Cu20GeO12(AsO4)7 (P1) by r2SCAN+U => calculated band gap 0.53 eV
Zr4CdCa23O32 (Cmmm) by r2SCAN0 => calculated band gap 6.67 eV
rhombohedral MnBi2Se4 by HSE06 => calculated band gap 1.12 eV
Li2MnBr6 (R-3) by HSE06 => calculated band gap 1.27 eV
Mg2TeO5 (C2/c) by HSE06 => calculated band gap 4.45 eV
MgPbF6 (R-3) by r2SCAN => calculated band gap 4.05 eV
chalcopyrite SnMgAs2 by r2SCANh => calculated band gap 1.45 eV
MgKSbTe3 (P21/m) by DD-r2SCANH with spin-orbit coupling => calculated band gap 1.53 eV
InMg2CuS4 (I-42m) by DD-r2SCANH with spin-orbit coupling => calculated band gap 2.84 eV
Zr5C3N2 (R-3m) by HSE06 => calculated band gap 0.00 eV
BaSr3Hf4O12 (Pm) by HSE06 => calculated band gap 5.64 eV
GaCaF5 (C2/c) by HSE06 => calculated band gap 8.41 eV
HfSnO4 (Cmmm) by HSE06 => calculated band gap 4.11 eV
GaInAg2Se4 (I-4) by DD-RSH-CAM with spin-orbit coupling => calculated band gap 1.53 eV [experiment: AgGa0.5In0.5Se2 (alloy, I-42d): band gap 1.4 eV (optical transmission edge)]
TbBr3 (P63/mmc) by r2SCAN+rVV10 (remark: 4f levels left out) => calculated band gap 2.91 eV
Sn3Co2Te3 (R-3) by r2SCAN => calculated band gap 0.73 eV
Zr9S2 (I41/amd) by r2SCAN => calculated band gap 0.00 eV
Mg2NF (I41/amd) by HSE06 => calculated band gap 3.60 eV
P4O3S6 (P21/m) by HSE06 => calculated band gap 4.13 eV
Hf2AcN3 (Immm) by r2SCAN => calculated band gap 0.00 eV
Pb2K2O3 (I213) by G0W0 with spin-orbit coupling => calculated band gap 2.30 eV
Sc2Sr2O5 (C2/m) by HSE06 => calculated band gap 4.94 eV
IrTiZr (I4mm) by r2SCAN => calculated band gap 0.00 eV
NaTl3S2 (Pmc21) by HSE06 => calculated band gap 1.06 eV